trigonal In2Se (space group P-3m1, #164) ((11-20)-plane biaxial strain: -0.5%) was studied in HSEsol, where its V/N equals 26.4 Å³/atom.
rhombohedral Au2CaSi (space group R-3m, #166) was studied in r²SCAN+SOC, where its density of states within about 0.2 eV of the Fermi energy equals 0.355 states/eV per atom and its mean magnitude of the group velocity on the Fermi surface equals 8.450 10⁵ m/s.
Within DFT (r2SCAN), orthorhombic Co4Ir3Ni (space group C222, #21) is found to have a V/N of 12.3 Å³/atom.
Within DFT (r2SCAN), trigonal In6As5Sb (space group P3m1, #156) is found to have an avg. NN distance rNN of 2.663 Å, an a of 4.362 Å, a lattice constant c of 21.57 Å and an average nearest-neighbor distance at the 4-coordinate In site of 2.681 Å.
A15 AuV3 was studied in DFT (PBEsol), where its density of states within about 0.4 eV of the Fermi energy equals 1.397 states/eV per atom, its modulus of rigidity (Hill average) equals 76.16 GPa, its modulus of elasticity (Hill average) equals 204.1 GPa, its C11 equals 381.8 GPa, its C12 equals 127.2 GPa and its C44 equals 53.28 GPa.
Within PBEsol0+SOC, monoclinic Cd4Mg2SeSTe4 (space group C2, #5) is found to have an energy relative to the composition-weighted average of MgCd2SeTe2 and MgCd2STe2 in their C2 forms of -0.219 meV per atom.
Within DFT-LDA, tetragonal Zn3BN3 (space group P4/mmm, #123) (remark: without LO-TO splitting) is found to have a highest Γ-point phonon frequency of 1736 cm-1.
Within MACE-MPA-0 (machine-learned potential), TiTaWRu (space group P4mm) is found to have a lowest zone-center optical phonon frequency (negative if imaginary) of 119.9 cm-1.
GdHBr2 (space group P63/mmc) (on the lattice of ErHBr2) was studied in rVV10, where its net magnetic moment μ equals 1.75 μB/atom.
trigonal Y2MgS3 (space group P-3m1, #164) was studied in DFT (PBEsol), where its ab-plane ρ × λ equals 16.93 10⁻¹⁶ Ω m², its isotropic Poisson ratio (VRH) equals 0.271, its speed of sound (longitudinal, polycrystalline) equals 6.047 km/s, its isotropic aggregate VS equals 3.388 km/s and its Debye temperature from elastic constants equals 416.9 K.
trigonal B3N2As (space group P3m1, #156) (at p = 4 GPa) was studied in DFT (PBEsol), where its phonon resistivity ρph perpendicular to c at T = 300 K equals 13.68 uOhm cm, its phonon contribution to the c-axis resistivity at 300 K equals 24.25 uOhm cm, its EPC constant λ equals 0.434 and its electron mean free path at 300 K equals 11.35 nm.
Within hybrid DFT (HSE06), Ag2PbSeTe2 (space group Cmc21) is found to have a formation enthalpy of -0.15 eV/atom.
tetragonal Ir2MoTiY (space group I-4m2, #119) was studied in DFT (PBEsol) (remark: without LO-TO splitting), where its highest Γ-point phonon frequency equals 294 cm-1.
Within DFT (PBEsol), orthorhombic CdMg2Te3 (space group Cmc21, #36) (remark: without LO-TO splitting) is found to have a highest Γ-point phonon frequency of 254 cm-1.
rhombohedral Zr2CSn (space group R-3m, #166) was studied in DFT (PBEsol), where its compression modulus equals 128 GPa.
eta-Sn4Au (space group Ccce, #68) (uniaxial strain ε = +1.6% along [001]) was studied in hybrid DFT (HSE06), where its V/N equals 25.5 Å³/atom. In experiments on unstrained Sn4Au (Aea2), the volume is 24.84 Å³/atom (diffraction).
orthorhombic ordered Sn0.2Ge0.1Si0.7 (space group Imm2, #44) was studied in rev-vdW-DF2, where its V/N equals 23.5 Å³/atom.
Within DFT (PBEsol), orthorhombic GaAl2In2P4As (space group Imm2, #44) is found to have a formation enthalpy of -0.37 eV/atom.
CaAgSeCl (space group R-3m) (+3% biaxial strain in the (0001) plane) was studied in MACE-MPA-0+D3(BJ) (machine-learned potential) (remark: without LO-TO splitting), where its highest Γ-point phonon frequency equals 241 cm-1.
gamma-KNO3 ((10-10)-plane biaxial strain: +0.5%) was studied in DFT (PBEsol), where its electron effective mass m* equals 2.57 m₀.
Within r²SCAN+SOC, Ti2CoPb (space group F-43m) is found to have a density of states within about 0.2 eV of the Fermi energy of 0.251 states/eV per atom, a maximum site-projected spin moment of 1.444 μB and a highest atom-resolved orbital moment mL in absolute value of 0.015 μB.
Mn2Ru4Al3In3 (space group I4/mmm) was studied in mBEEF, where its net magnetic moment μ equals 0.63 μB/atom.
tetragonal SnZnCuAgTe4 (space group I-4, #82) was studied in DFT (PBEsol), where its modulus of rigidity (Hill average) equals 18.09 GPa, its modulus of elasticity (Hill average) equals 48.43 GPa, its C11 equals 65.26 GPa, its C12 equals 42.08 GPa, its C13 equals 42.54 GPa and its C33 equals 64.71 GPa.
tetragonal V2Nb2GeSi (space group P4mm, #99) was studied in DFT (r2SCAN) (remark: without LO-TO splitting), where its highest Γ-point phonon frequency equals 411 cm-1.
Within MACE-MPA-0 (machine-learned potential), tetragonal Al2CuNiPt2Ti2 (space group P-4m2, #115) (uniaxial strain ε = -2% along [001]) is found to have a strain-induced change in total energy of 0.452 meV per atom and an axial stress under uniaxial loading (tensile positive) of -0.592 GPa.
ZnGeN2 (space group R-3m) was studied in DFT (PBEsol), where its compression modulus equals 217 GPa.
Within DFT (r2SCAN), tetragonal Al3PAs2 (space group I-4m2, #119) ((001)-plane biaxial strain: -2%) is found to have a relative change in the (001) interplanar spacing of 1.888 %.
tetragonal Rh2TiTa3 (space group P4mm, #99) was studied in optB88-vdW, where its density of states within about 0.2 eV of the Fermi energy equals 0.872 states/eV per atom.
monoclinic Ca6SeS4 (space group C2/m, #12) was studied in DFT (PBEsol), where its modulus of rigidity (Hill average) equals 34.28 GPa, its modulus of elasticity (Hill average) equals 83.79 GPa, its maximum phonon frequency at Γ (simulation cell) equals 261.2 cm-1, its energy relative to the composition-weighted average of Ca6S5 and Ca6Se5 in their C2/m forms equals 3.805 meV per atom, its isotropic Poisson ratio (VRH) equals 0.222 and its speed of sound (longitudinal, polycrystalline) equals 5.925 km/s.
Within PET-OMat-S (machine-learned potential), monoclinic GaAlSb2O8 (space group P2, #3) ((001)-plane biaxial strain: -0.5%) is found to have a strain-induced change in total energy of 0.581 meV per atom and an average of the two in-plane principal stresses (tension taken as positive) of -1.763 GPa.
AlB2As3 (space group I-4m2) (at 5 GPa) was studied in DFT (r2SCAN), where its a equals 3.508 Å, its lattice constant c equals 15.48 Å, its calculated density equals 4.765 g/cm³, its avg. NN distance rNN equals 2.139 Å, its smallest first-neighbour distance of aluminum equals 2.356 Å and its longest center-to-vertex distance in the Al coordination polyhedron equals 2.356 Å.
Within TM, rhombohedral Ti2Mg3 (space group R-3m, #166) is found to have a V/N of 19.6 Å³/atom.